With PBE+D3(BJ), we obtain for rhombohedral zinc silicon nitride (R3m, No. 160) (biaxial ε∥ = +1.6%, (0001) plane) (remark: without LO-TO splitting) a highest phonon wavenumber at q = 0 (without LO–TO splitting) of 988 cm^-1.
Calculations on CuPt-ordered In₀.₅Ga₀.₅Sb with PBEsol (remark: without LO-TO splitting) yield a highest phonon wavenumber at q = 0 (without LO–TO splitting) of 207 cm^-1.
Calculations on MgZnO2 (P3m1) (at 5 GPa) with r2SCAN (remark: without LO-TO splitting) yield a highest phonon wavenumber at q = 0 (without LO–TO splitting) of 574 cm^-1.
Calculations on rhombohedral Al₂GaO₆Sc (R3, No. 146) (biaxial ε∥ = +1.5%, (0001) plane) with PBE (remark: without LO-TO splitting) yield a highest phonon wavenumber at q = 0 (without LO–TO splitting) of 656 cm^-1.
With LDA, we obtain for MoSe2 (R3m) (on the lattice of MoS2) (remark: without LO-TO splitting) a highest phonon wavenumber at q = 0 (without LO–TO splitting) of 370 cm^-1. Measurements on MoSe2 (monolayer, P63/mmc) find a highest zone-centre phonon of 355.1 cm⁻¹ (monolayer, 4 K, near-resonant Raman).
With r2SCAN, we obtain for monoclinic GeHfO₄ (P2₁/c, No. 14) (remark: without LO-TO splitting) a highest phonon wavenumber at q = 0 (without LO–TO splitting) of 813 cm^-1.
Calculations on cubic CRh₃Y (Pm3̄m, No. 221) with PBEsol (remark: without LO-TO splitting) yield a highest phonon wavenumber at q = 0 (without LO–TO splitting) of 373 cm^-1.
With PBEsol, we obtain for tetragonal BaBrK₃Se₂ (P4/mmm, No. 123) (remark: without LO-TO splitting) a highest phonon wavenumber at q = 0 (without LO–TO splitting) of 140 cm^-1.
With PBEsol, we obtain for LiAu6Cd (P4/mmm) (remark: without LO-TO splitting) a highest phonon wavenumber at q = 0 (without LO–TO splitting) of 324 cm^-1.
Calculations on ω-titanium (biaxial ε∥ = -1.6%, (112̄0) plane) with LDA (remark: without LO-TO splitting) yield a highest phonon wavenumber at q = 0 (without LO–TO splitting) of 229 cm^-1.
Calculations on hexagonal MoSeTe (P6₃mc, No. 186) (under biaxial strain of +1% in the (0001) plane, other dimensions fixed) with PBE+D3(BJ) (remark: without LO-TO splitting) yield a highest phonon wavenumber at q = 0 (without LO–TO splitting) of 318 cm^-1.
Calculations on a 2D sheet of tin(II) oxide (strained -0.5% along both in-plane axes) with LDA (remark: without LO-TO splitting) yield a highest phonon wavenumber at q = 0 (without LO–TO splitting) of 590 cm^-1.
Calculations on rhombohedral C₃Ge₂Sn₅ (R3m, No. 160) with MACE-MPA-0 (machine-learned potential) (remark: without LO-TO splitting) yield a highest phonon wavenumber at q = 0 (without LO–TO splitting) of 819 cm^-1.
With PBE, we obtain for zincblende gallium monoarsenide (F4̄3m, No. 216) (remark: without LO-TO splitting) a highest phonon wavenumber at q = 0 (without LO–TO splitting) of 252 cm^-1. In experiments on it, the highest zone-centre phonon is 267.5 cm⁻¹ (zone-centre TO phonon).
With PBEsol, we obtain for cubic Fe₃Nb (Fm3̄m, No. 225) (same cell size and shape as NbW₃) (remark: without LO-TO splitting) a highest phonon wavenumber at q = 0 (without LO–TO splitting) of 168 cm^-1.
Calculations on NaSbTe2 (R-3m) (+3.6% uniaxial strain along [0001], other dimensions held) with PBEsol (remark: without LO-TO splitting) yield a highest phonon wavenumber at q = 0 (without LO–TO splitting) of 163 cm^-1.
Calculations on body-centered tetragonal zinc monoxide (-0.75% strain applied along the [100] axis) with PET-OMat-S (machine-learned potential) (remark: without LO-TO splitting) yield a highest phonon wavenumber at q = 0 (without LO–TO splitting) of 553 cm^-1. In experiments on ZnO (P63mc), the highest zone-centre phonon is 552 cm⁻¹ (the silent B1 mode, at 10 K, by inelastic neutron scattering, on a single crystal).
Calculations on orthorhombic PbSSeSn (Pmm2, No. 25) with PET-OMat-S (machine-learned potential) (remark: without LO-TO splitting) yield a highest phonon wavenumber at q = 0 (without LO–TO splitting) of 158 cm^-1.
Calculations on rhombohedral potassium lutetium sulfide (R3̄m, No. 166) (biaxial ε∥ = -3%, (101̄0) plane) with PBEsol (remark: without LO-TO splitting) yield a highest phonon wavenumber at q = 0 (without LO–TO splitting) of 291 cm^-1. In the lab, unstrained KLuS2 (R-3m) shows a highest zone-centre phonon of 287 cm⁻¹ (single crystal, 300 K, Raman).
With PBEsol, we obtain for Li3LaBi2 (P-3m1) (+2% biaxial strain in the (0001) plane, other dimensions held) (remark: without LO-TO splitting) a highest phonon wavenumber at q = 0 (without LO–TO splitting) of 335 cm^-1.
With CHGNet 0.3.0 (machine-learned potential), we obtain for Sr2VMnO6 (P4/mmm) (remark: without LO-TO splitting) a highest phonon wavenumber at q = 0 (without LO–TO splitting) of 568 cm^-1.
With r2SCAN, we obtain for tetragonal Ge₂Ni₂Th (I4/mmm, No. 139) (remark: without LO-TO splitting) a highest phonon wavenumber at q = 0 (without LO–TO splitting) of 249 cm^-1.
Calculations on orthorhombic AlIn₂P₂Sb (Imm2, No. 44) (biaxial ε∥ = -0.75%, (100) plane) with PBEsol (remark: without LO-TO splitting) yield a highest phonon wavenumber at q = 0 (without LO–TO splitting) of 369 cm^-1.
With GFN1-xTB (tight binding), we obtain for trigonal ordered Ge₀.₇₅Sn₀.₂₅ (P3̄m1, No. 164) (remark: without LO-TO splitting) a highest phonon wavenumber at q = 0 (without LO–TO splitting) of 236 cm^-1.
Calculations on AgAuTe (Cmcm) with PBEsol (remark: without LO-TO splitting) yield a highest phonon wavenumber at q = 0 (without LO–TO splitting) of 189 cm^-1.
With PBEsol, we obtain for tetragonal ordered Na₀.₅Li₀.₅CuSe (P4mm, No. 99) (-1.5% strain applied along the [001] axis) (remark: without LO-TO splitting) a highest phonon wavenumber at q = 0 (without LO–TO splitting) of 217 cm^-1.
With PBE, we obtain for rhombohedral KNbO3 (R3m) (remark: without LO-TO splitting) a highest phonon wavenumber at q = 0 (without LO–TO splitting) of 586 cm^-1. In the lab, it shows a highest zone-centre phonon of 600 cm⁻¹ (A1(TO) frequency).
With Stillinger-Weber (force field), we obtain for trigonal ordered HgS₀.₅Se₀.₅ (P3m1, No. 156) (under biaxial strain of -3% in the (0001) plane, other dimensions fixed) (remark: without LO-TO splitting) a highest phonon wavenumber at q = 0 (without LO–TO splitting) of 356 cm^-1.
With BLYP, we obtain for Cu2GaN2I (I-4m2) (remark: without LO-TO splitting) a highest phonon wavenumber at q = 0 (without LO–TO splitting) of 381 cm^-1.
Calculations on hexagonal C₂MoSi (P6₃mc, No. 186) with PET-OMat-S (machine-learned potential) (remark: without LO-TO splitting) yield a highest phonon wavenumber at q = 0 (without LO–TO splitting) of 762 cm^-1.
Calculations on tetragonal AlAs₃Sb₂ (I4̄m2, No. 119) with PET-OMat-S (machine-learned potential) (remark: without LO-TO splitting) yield a highest phonon wavenumber at q = 0 (without LO–TO splitting) of 316 cm^-1.
With MACE-MPA-0 (machine-learned potential), we obtain for monoclinic Fe₄NiPd₂Pt (C2/m, No. 12) (remark: without LO-TO splitting) a highest phonon wavenumber at q = 0 (without LO–TO splitting) of 247 cm^-1.